DFT results

Co4Ga3Al (space group #123) by r2SCAN → average Bader volume of Co 13.3 Å3, average Bader volume of Ga 11.4 Å3, average Bader volume of Al 5.1 Å3
Y2VMoSi2C (space group #8) by r2SCAN → ħω_p (intraband, unscreened) 2.48 eV, smallest principal value of unscreened ħω_p 2.26 eV, energy of the lowest plasmon mode 17.01 eV, solar absorptivity of the opaque material 50 %, visible light transmission (VLT) through a 10 nm film 24 %, width of the energy range where the principal components of Re ε differ in sign 0.00 eV
Li2CaBr4 (space group C2/m) by r2SCAN+rVV10 → formation energy per atom -2.0 eV atom⁻¹
K2GeSeS2 (space group #2) by r2SCAN+rVV10 shifted to the HSE06 gap → index of refraction at 12° to the a-axis for a wavelength of 589 nm 1.98, refractive index n for 589 nm light polarised at 32° to the c axis 2.10, refractive index at 589 nm in a direction 32° from the b axis 2.16
LuBiO4 (space group #14) by r2SCAN → number of 6p electrons per bismuth atom in filled states 1.1, Bi 6p-band center vs. VBM (occupied states) -4.02 eV, number of 2p electrons per oxygen atom in filled states 4.9, O 2p-band center vs. VBM (occupied states) -1.98 eV
BaZrN2 (space group #122) by r2SCAN → energy above the hull (EAH) 83 meV per atom, energy of cohesion 5.78 eV atom⁻¹, ρ 5.48 g cm⁻³
SrMgRhZn2 (space group P4/mmm) by r2SCAN → number of 4d electrons per rhodium atom in filled states 9.0, centroid of the occupied Rh 4d PDOS (E_F = 0) -2.50 eV, number of 3d electrons per zinc atom in filled states 10, centroid of the occupied Zn 3d PDOS (E_F = 0) -7.00 eV
Fr2GaF5 (space group #123) by r2SCAN → m*_DOS (electrons) 0.50 m_e, N_c at 300 K 8.8e+18 per cm³, ΔE to next CB 2.05 eV, hole effective mass 5.7 m_e, hole DOS effective mass 4.5 m_e, effective density of states for holes at T = 300 K 2.4e+20 per cm³
La13Gd3O24 (space group C2) by r2SCAN → elastic stiffness C46 0.5 GPa
ScRhPtCu (space group #47) by r2SCAN → electronic density of states N(E_F) with SO coupling 0.52 per eV per atom, cohesive energy per atom with spin-orbit coupling (SOC) 5.35 eV atom⁻¹
Ta2NbMoS8 (space group Pmm2) by r2SCAN+rVV10 → G-modulus 31.1 GPa, modulus of elasticity 78.4 GPa, Poisson's ratio ν 0.26, ρ 5.77 g cm⁻³, bulk modulus −V(∂P/∂V) 40.1 GPa, universal anisotropy 8.0
Tl3LaSc2Te6 (space group #12) by r2SCAN+rVV10 → number of 3d electrons per scandium atom in filled states 1.6, Sc 3d-band center vs. VBM (occupied states) -2.69 eV, number of 5s electrons per tellurium atom in filled states 1.7, Te 5s-band center vs. VBM (occupied states) -11.29 eV, number of 5p electrons per tellurium atom in filled states 4.5, Te 5p-band center vs. VBM (occupied states) -2.79 eV
PbSb2O6-type MnSb2O6 by HSE06 → theoretical lowest direct bandgap 2.99 eV, theoretical fundamental gap including spin–orbit effects 2.99 eV [measured: MnSb2O6 (P321): band gap 1.78 eV (nanostructure, photoacoustic spectroscopy)]
Sc5Mg2Ir2Au (space group #127) by r2SCAN → average Bader volume of Sc 13.1 Å3, average Bader volume of Mg 15.8 Å3, average Bader volume of Ir 39.1 Å3, average Bader volume of Au 35.2 Å3
Mg3Pd4Ga (space group I4/mmm) by r2SCAN → ω_p 6.61 eV, RMS Fermi velocity 7.88 ×10⁵ m/s, bulk resistivity × electron mean free path 9.72 ×10⁻¹⁶ Ω m², minimum plasma energy ħω_p 6.19 eV, plasma frequency along the direction where it is highest 7.37 eV, figure of merit ρλ along the optimal transport axis 9.23 ×10⁻¹⁶ Ω m²
Ni3Pt4Ga (space group #139) by r2SCAN → μ_Pt 0.25 Bohr magnetons